Calculated properties

At the HSEsol level, CrN6NbW4 [P-6m2] (remark: not the ground state) shows a largest on-site spin moment of 2.272 Bohr magnetons.
According to DFT (PBEsol), a (0001)-oriented film of Ni6Sc2Si (slab thickness of about 11 Å, indexed in the ordered cell, Ni atoms nearest the surface replaced with Fe) has a calculated E_gap of 0.00 eV.
At the rev-vdW-DF2 level, a neutral Te interstitial in La8GeTe4S3 [R-3m] (32-atom cell) shows a density of electronic states g(E) within roughly 0.4 eV on either side of the Fermi level of 0.388 states/eV per atom.
According to PET-MAD-S 1.6 (machine-learned potential), a neutral Pd-site vacancy in AgPd4Sr [F-43m] (24-atom cell, chemical potentials of the pure elements) has a formation enthalpy of 1.39 eV.
In experiments on Ag2BaGeS4 (I-42m), the optical gap is 2.02 eV (at room temperature, by diffuse reflectance, on a polycrystalline sample). According to HSE06 hybrid DFT, Ag2BaGeS4 [I222] has a calculated maximum bandgap in the neighbourhood of the Fermi energy of 1.672 eV and a calculated gap between the highest occupied and lowest unoccupied levels of 1.672 eV.
At the r2SCAN meta-GGA level, Ba4Ga [I4/m] shows an atomic volume of 51.0 Å³/atom.
According to PET-OMat-S (machine-learned potential), N4NbTi4 [I4/m] has a G_Hill of 131.9 GPa, a Young's modulus (Voigt–Reuss–Hill average) of 334.8 GPa, a C11 of 451.9 GPa, a C12 of 142.5 GPa, a C13 of 138.9 GPa and a C33 of 436.5 GPa.
At the DFT-LDA level, Sn substituting for Al (site 4 of 5) in InAl5P3As3 [P3m1] (20% Sn) shows a density of electronic states g(E) within roughly 0.4 eV on either side of the Fermi level of 0.313 states/eV per atom.
According to DFT (PBEsol), Fe2O6PbSn [Pmn21] (remark: not the ground state) has a magnetization M of 0.72 μB per atom.
According to r2SCAN meta-GGA, MnNiZn6 [P4/mmm] has a unit-cell edge length a of 5.326 Å and a cell length c of 3.715 Å.
According to DFT (PBEsol), a Ta-on-Ti substitution (site 1 of 3) in C3Si2Ti5 MAX phase (1/20 substitution) has a density of electronic states g(E) within roughly 0.4 eV on either side of the Fermi level of 0.337 states/eV per atom.
According to DFT (PBEsol), MgCd2Y4Ag [I4mm] has an atomic volume of 24.8 Å³/atom.
At the r2SCAN meta-GGA level, Ba3PbSn3Zn2 [Cm] shows a density of electronic states g(E) within roughly 0.4 eV on either side of the Fermi level of 0.286 states/eV per atom and an E_mix (ref. Ba3Zn2Sn4 and Ba3Zn2Pb4, both C2/m) of 6.308 meV atom⁻¹.
At the DFT-LDA level, Cu2NiZn3 [P-3m1] shows a density of electronic states g(E) within roughly 0.4 eV on either side of the Fermi level of 0.348 states/eV per atom.
At the MS0 level, HfO8Sn3 [Immm] shows a calculated maximum bandgap in the neighbourhood of the Fermi energy of 2.335 eV and a calculated gap between the highest occupied and lowest unoccupied levels of 2.335 eV.
According to r2SCAN meta-GGA, a neutral Ag-site vacancy (site 1 of 2) in Ag4Al3 [R3] (cell size N_atoms = 28) has a density of electronic states g(E) within roughly 0.4 eV on either side of the Fermi level of 0.293 states/eV per atom.
According to DFT (PBEsol), a (11-20) slab of Cl6CrRbV [P312] (6.2-Å-thick slab) has a magnetization M of 0.67 μB per atom.
At the DFT (PBEsol) level, a Si-on-C substitution in MAX-phase CGaNb2 (1/8 substitution) shows a density of electronic states g(E) within roughly 0.4 eV on either side of the Fermi level of 0.438 states/eV per atom.
According to HSE06 hybrid DFT, a neutral N-site vacancy (site 1 of 7) in AlIn2N7Sc4 [Imm2] (cell size N_atoms = 28) has a calculated maximum bandgap in the neighbourhood of the Fermi energy of 1.563 eV and a calculated gap between the highest occupied and lowest unoccupied levels of 0.000 eV.
At the r2SCAN meta-GGA level, a neutral H interstitial in BaBr2 [P31m] (cell size N_atoms = 27) shows a net μ_spin per cell of 1 Bohr magnetons and a largest on-site spin moment of 0.264 Bohr magnetons.
At the WC level, a neutral Sc-site vacancy (site 2 of 2) in S4Sc3 [I4/mmm] (35-atom host supercell, Sc-rich regime) (remark: doubtful: it includes the strain energy of another functional's geometry) shows a formation enthalpy of 3.69 eV.
At the PET-OMAD-S (machine-learned potential) level, a (110) slab of C4NbTa2W [P4mm] (11.1-Å-thick slab) shows a γ_surf of 1.42 J/m2.
At the DFT (PBEsol) level, a (100) slab of Br2Cl4Cs2Sn [I4/mmm] (7.5-Å-thick slab) shows an ionisation energy of 6.93 eV.
At the r2SCAN meta-GGA level, a (100)-oriented film of GaPd2Sr2 (slab thickness of about 10 Å, indexed in the ordered cell, Sr atoms nearest the surface replaced with Eu) shows a density of electronic states g(E) within roughly 0.2 eV on either side of the Fermi level of 0.735 states/eV per atom, a spin polarization around the Fermi energy of 29.85 % and a largest on-site spin moment of 6.939 Bohr magnetons.